Computed values

- NbBiO4 (space group I4_1/amd, no. 141): DSH calculated smallest direct gap 5.149 eV [experimental value: NbBiO4 (P-1): optical gap = 3.36 eV (at an unstated temperature, by diffuse reflectance, on a polycrystal)]
- C14H12Cl6Si2 (space group P-1), at 1 GPa: PBEsol+D3(BJ) calculated smallest direct gap 4.059 eV
- Y3Lu3Ta2O14 (space group C2), +3.6% shear strain between [010] and [001]: DFT-PBEsol calculated smallest direct gap 3.527 eV
- CI3F3Ge (space group C2/m, no. 12), keeping the CI3F3Si lattice: r2SCAN+D3(BJ) calculated smallest direct gap 2.447 eV
- ordered YSc0.5In0.5N2 (space group Cmmm, no. 65): DFT-PBEsol calculated smallest direct gap 0.750 eV
- PdGeS (space group Pca2_1, no. 29): DFT-HSE06 calculated smallest direct gap 0.991 eV, median ħω of optical transitions 3.040 eV
- AuK2Cs3As2 (space group R-3m, no. 166): PBEsol+D3 calculated smallest direct gap 1.125 eV
- In3ScS6 (space group R-3, no. 148), (10-10) plane strained biaxially by +1%: M06 calculated smallest direct gap 2.499 eV
- NbCs3O4 (space group Imm2, no. 44): DFT (LDA) calculated smallest direct gap 3.173 eV
- PbSrK2Ge2O7 (space group P3, no. 143): DFT-HSE06 calculated smallest direct gap 4.812 eV, median ħω of optical transitions 10.12 eV
- Pb7S5Se2 (space group R-3m, no. 166), at 4 GPa: DFT-r2SCAN calculated smallest direct gap 0.426 eV
- MgS (space group P3m1, no. 156): DFT-HSE06 calculated smallest direct gap 4.527 eV
- CF3I (space group Cmce), at 1 GPa: rVV10 calculated smallest direct gap 3.075 eV
- Sr3ZnS4 (space group P4/mmm): GW (G₀W₀@r2SCAN) calculated smallest direct gap 2.902 eV
- monoclinic WZnO4: DSH calculated smallest direct gap 5.266 eV
- ordered InTe0.5Se0.5 (space group P6_3mc, no. 186): SOGGA11-X calculated smallest direct gap 2.404 eV
- BiAlMg2O6 (space group R3, no. 146), (0001) plane strained biaxially by +1.6%: HSEsol calculated smallest direct gap 3.158 eV
- Mg6S2SeTe3 (space group P3m1): r2SCANh calculated smallest direct gap 2.672 eV
- Pb2CdSn2S5 (space group R-3m), -0.5% biaxial strain in the (0001) plane: DFT-HSE06 calculated smallest direct gap 0.654 eV, energy difference ΔE with respect to the unstrained lattice 0.416 meV atom⁻¹, mean biaxial stress (tension positive) -0.478 GPa
- C3H2F6O4S2 (space group P2_1, no. 4): sX-LDA calculated smallest direct gap 7.065 eV
- Sn2HfS6 (space group P-31m, no. 162): HLE17 calculated smallest direct gap 1.161 eV
- Cs3AsO4 (space group Imm2, no. 44): DFT-HSE06 calculated smallest direct gap 4.924 eV
- GeC (space group R3m, no. 160), keeping the SiC lattice: DFT-HSE06 calculated smallest direct gap 4.830 eV
- ordered Sr0.5Ca0.5Y2O4 (space group Amm2, no. 38), (001) plane strained biaxially by +2.4%: DFT-HSE06 calculated smallest direct gap 4.824 eV